{"formula": "Hf₂N", "sg": "P4₂/mnm, tetragonal", "case": "Lu in dilute solid solution", "xc": "r2SCAN", "heat of solution of lutetium on the hafnium sublattice [eV]": 0.32, "E_sol(Lu_Hf) at the solubility limit [eV]": 0.68, "ΔV per Lu-for-Hf substitution [Å³]": 3.3, "Eb(Lu_Hf–vacancy) [eV]": -0.06}
{"formula": "Hf₂AgN", "sg": "P6₃/mmc, hexagonal", "xc": "r2SCAN", "E_form [eV per atom]": -0.95}
{"formula": "Li₂BaSnTe₄", "sg": "I4̄2m, tetragonal", "xc": "r²SCAN+rVV10", "E_form [eV per atom]": -1.06}
{"formula": "Mg₃Al₄Mo(HPO₄)₄(PO₄)₄·8H₂O", "sg": "P1, triclinic", "xc": "r2SCAN", "remark": "the magnetic order is undecided", "largest site-resolved magnetic moment [μ_B]": 1.19, "μ_0M_s [T]": 0.03, "min(E_non-FM) − EFM [meV per magnetic atom]": 0.0}
{"formula": "orthorhombic perovskite CdSnO₃", "xc": "the study of doping limits (r²SCAN, against HSE06's band edges)", "p-type Fermi-level pinning energy above the valence-band maximum [eV]": 1.68, "EC − EF at the n-type doping limit [eV]": -1.39}
{"formula": "BaSn3O4", "sg": "P-62c", "case": "interstitial Si", "xc": "r²SCAN, against HSE06's band edges", "donor transition level below the conduction band minimum [eV]": 0.73, "acceptor charge transition level referenced to the VBM [eV]": 2.31, "deepest defect level measured from the nearest band edge [eV]": 1.24}
{"formula": "Hf₆OsMo₁₁O₄₈", "sg": "Cm, monoclinic", "xc": "r²SCAN+rVV10", "E_form [eV per atom]": -2.48}
{"formula": "SmLuO₃", "sg": "Pnma, orthorhombic", "xc": "r²SCAN (on a learned potential's structures, which DFT didn't relax again where its forces were small, with any size correction from that potential's own relaxations)", "diffusion barrier of interstitial hydrogen along the most favourable path [eV]": 0.472}
{"formula": "monazite LaCrO₄", "case": "(0 0 1) facet", "xc": "r²SCAN+rVV10", "electron affinity Eea calculated with a semilocal XC functional [eV]": 4.79, "semilocal ionisation potential IP = E_vac − EV [eV]": 5.11}
{"formula": "ZrSnTe₄", "sg": "Cmc2₁, orthorhombic", "xc": "rev-vdW-DF2", "ρ [g/cm³]": 6.30, "energy above the lowest-energy combination of other phases [meV/atom]": 37}
{"formula": "CaMg₄Pd₂", "sg": "P4₂/mnm, tetragonal", "case": "(1 0 0) facet", "xc": "RPBE", "H adsorption energy (RPBE) [eV]": -0.35, "RPBE Ead(CO) [eV]": -0.719, "energy of adsorption of H minus that of CO using the Hammer–Hansen–Nørskov revised PBE (RPBE) functional [eV]": 0.37}
{"formula": "HgCdTeSe", "sg": "Cc", "xc": "derived from HSE06, and from the study of doping limits (r²SCAN+rVV10, against HSE06's band edges)", "separation of the n-type and p-type Fermi-level pinning energies [eV]": 1.47}
{"formula": "BaSr₃Ti₄O₁₂", "sg": "I4mm, tetragonal", "xc": "r2SCAN", "magnetization M [μB/atom]": 0.00}
{"formula": "ZnAl₂S₄", "sg": "I4̄, tetragonal", "lab value": "ZnAl2S4 (spinel, Fd-3m): band gap 3.42 eV", "xc": "HSE06", "theoretical bandgap energy [eV]": 4.29}
{"formula": "orthorhombic Cu₃Ge", "case": "(0 0 1) facet", "xc": "PET-MAD", "machine learning force field (MLFF) energy of nondissociative H₂S adsorption at MLFF-relaxed geometries [eV]": -0.52}
{"formula": "Ba₃Sb₂O", "sg": "Pbam, orthorhombic", "case": "(1 3 0) facet", "xc": "r²SCAN+rVV10", "remark": "may be polar", "γ_surf [J/m^2]": 0.69}
{"formula": "AgCdGaTe₃", "sg": "C222₁, orthorhombic", "xc": "an optimally tuned hybrid (PBE-based, with a spin-orbit correction)", "theoretical smallest vertical gap minus fundamental gap at the optimally tuned hybrid level [eV]": 0.00}
{"formula": "ZrNiGe₂", "sg": "P4/nmm, tetragonal", "case": "elements: metals", "xc": "PBEsol", "remark": "another defect is cheaper", "minimum anti-site pair energy [eV]": 1.58}
{"formula": "SrGeTeO₆", "sg": "P312, trigonal", "xc": "HSE06", "theoretical Eg (direct) [eV]": 5.43, "ρ [g/cm³]": 5.25}
{"formula": "Ba₁₅SrZr₁₂Ti₄O₄₈", "sg": "Cm, monoclinic", "xc": "r²SCANh", "cell volume per atom [A^3/atom]": 14.2}
{"formula": "SrAl₂SiO₃N₂", "sg": "P2₁2₁2₁, orthorhombic", "case": "(0 1 2) facet", "xc": "r2SCAN", "γ_surf [J/m^2]": 1.73}
{"formula": "YPt₂In", "sg": "P6₃/mmc, hexagonal", "case": "(112̄0) facet", "xc": "r2SCAN", "γ_surf [J/m^2]": 1.31}
{"formula": "RbNa₂Au₃Bi₂", "sg": "R3̄m, rhombohedral", "xc": "r²SCAN+rVV10", "ρ [g/cm³]": 8.63, "energy above the lowest-energy combination of other phases [meV/atom]": 12, "atomization energy per atom [eV per atom]": 2.81}
{"formula": "orthorhombic AgTaO₃", "sg": "Cmcm, orthorhombic", "lab value": "AgTaO3 (R3c): volume 12.10 Å³/atom (diffraction)", "xc": "HSE06", "cell volume per atom [A^3/atom]": 12.2}
{"formula": "wurtz-stannite Cu₂HgSiS₄", "xc": "DD-r²SCANH with spin-orbit coupling", "energy by which the lowest direct gap exceeds the band gap with the DD-r2SCANH functional [eV]": 0.00}
{"formula": "Ca₂Nb₅O₉", "sg": "P4/mmm, tetragonal", "xc": "r2SCAN", "ρ [g/cm³]": 5.63, "energy above the lowest-energy combination of other phases [meV/atom]": 134, "atomization energy per atom [eV per atom]": 6.57, "DOS(EF) [per eV per atom]": 0.15}
{"formula": "Na3NiF6", "sg": "P21/c", "xc": "r²SCAN+rVV10", "incompressibility [GPa]": 58}
{"formula": "ErIn(BO₃)₂", "sg": "R3̄, rhombohedral", "xc": "r2SCAN", "ρ [g/cm³]": 6.04, "energy above the lowest-energy combination of other phases [meV/atom]": 16}
{"formula": "rutile-type RhO₂", "case": "(1 1 0) facet", "xc": "r2SCAN", "γ_surf [J/m^2]": 1.48}
{"formula": "FeTaSe3", "sg": "P21/m", "xc": "r²SCAN+rVV10", "theoretical smallest direct bandgap minus fundamental bandgap of an isolated layer [eV]": 0.04, "depth of the highest occupied state below the vacuum level in an isolated layer [eV]": 5.36, "ΔE_vac across an isolated layer [eV]": 0.00, "theoretical band gap increase from bulk to freestanding monolayer [eV]": 0.11, "isolated-layer net areal moment density m/A [μB per nm²]": 0}
{"formula": "PbZr4S8", "sg": "R-3m", "xc": "r²SCAN+rVV10", "magnetization M [μB/atom]": 0.00}
{"formula": "Sr₈Al₁₁MoO₂₄Se₂", "sg": "P1, triclinic", "xc": "r2SCAN", "remark": "the magnetic order is undecided", "largest site-resolved magnetic moment [μ_B]": 1.31, "μ_0M_s [T]": 0.04, "min(E_non-FM) − EFM [meV per magnetic atom]": 0.0}